Computed values

1. hcp iron [P6<sub>3</sub>/mmc, #194], (11-20) plane strained biaxially by +0.75%: r2SCAN softest optical mode frequency at q = 0 (negative if unstable) 239.2 cm-1
2. In<sub>4</sub>N<sub>2</sub>PSb [P3m1, #156]: PET-OMat-S (machine-learned potential) softest optical mode frequency at q = 0 (negative if unstable) 25.19 cm-1
3. InSb<sub>3</sub>Se<sub>2</sub>Te<sub>4</sub> [R3m, #160]: rVV10 cell volume per atom 31.7 Å³ per atom
4. inverse perovskite La<sub>3</sub>InN: PET-OMat-S (machine-learned potential) cell volume per atom 27.2 Å³ per atom [measured: volume 26.96 Å³/atom (diffraction)]
5. TlHBr [Immm]: HSE06 (remark: doubtful) conduction-band effective mass 0.55 mₑ
6. NbCuZn [P-6m2, #187], constrained to the NbIrZn lattice: r2SCAN (remark: without LO-TO splitting) ω<sub>max</sub>(Γ) 226 cm-1
7. NaAuP<sub>2</sub> [Cm, #8]: MACE-MPA-0 (machine-learned potential) (remark: without LO-TO splitting) ω<sub>max</sub>(Γ) 401 cm-1
8. mercuric oxide (HgO) [R3m, #160]: HSE06 cell volume per atom 17.6 Å³ per atom [measured: HgO (Imm2): volume 16.13 Å³/atom (diffraction)]
9. Cd3 S1 Se1 Te1 [Imm2, no. 44]: LDA (remark: without LO-TO splitting) ω<sub>max</sub>(Γ) 255 cm-1
10. ScY<sub>3</sub>Ga<sub>2</sub>N<sub>6</sub> [P3m1, #156]: HSE06 ρ<sub>calc</sub> 4.876 g/cm3, ⟨d<sub>NN</sub>⟩ 2.059 Å, lattice constant a 3.603 Å, c-axis lattice parameter 16.21 Å, average distance from the Y site to its 4 nearest neighbors 2.212 Å
11. MgSbS<sub>2</sub>I [C2/m, #12]: PBEsol average electronic part of the relative permittivity 8.726, long-wavelength refractive index n<sub>∞</sub> averaged over polarisation directions 2.954
12. Pb3Si2C3 [Fmm2]: PET-MAD-S 1.6 (machine-learned potential) cell volume per atom 20.1 Å³ per atom
13. Fe<sub>2</sub>CoNi<sub>3</sub> [P2/m, #10]: HSE06 (remark: doubtful: the cell isn't fully relaxed) cell volume per atom 11.5 Å³ per atom
14. MoFe<sub>2</sub>Ni [P4/mmm, #123], at 2.5 gigapascals: EAM (force field) (remark: doubtful: it relaxed to a cell whose proportions differ from the given one's by over 8%) cell volume per atom 12.1 Å³ per atom
15. Al<sub>3</sub>PAs<sub>2</sub> [Imm2, #44], at 2 gigapascals: r2SCAN cell volume per atom 21.5 Å³ per atom
16. Mg<sub>3</sub>Au<sub>2</sub>Cu [Cmmm, #65], constrained to the Mg<sub>3</sub>Ir<sub>2</sub>Cu lattice: AM05 density of states within about 0.2 eV of the Fermi energy 0.259 states/eV per atom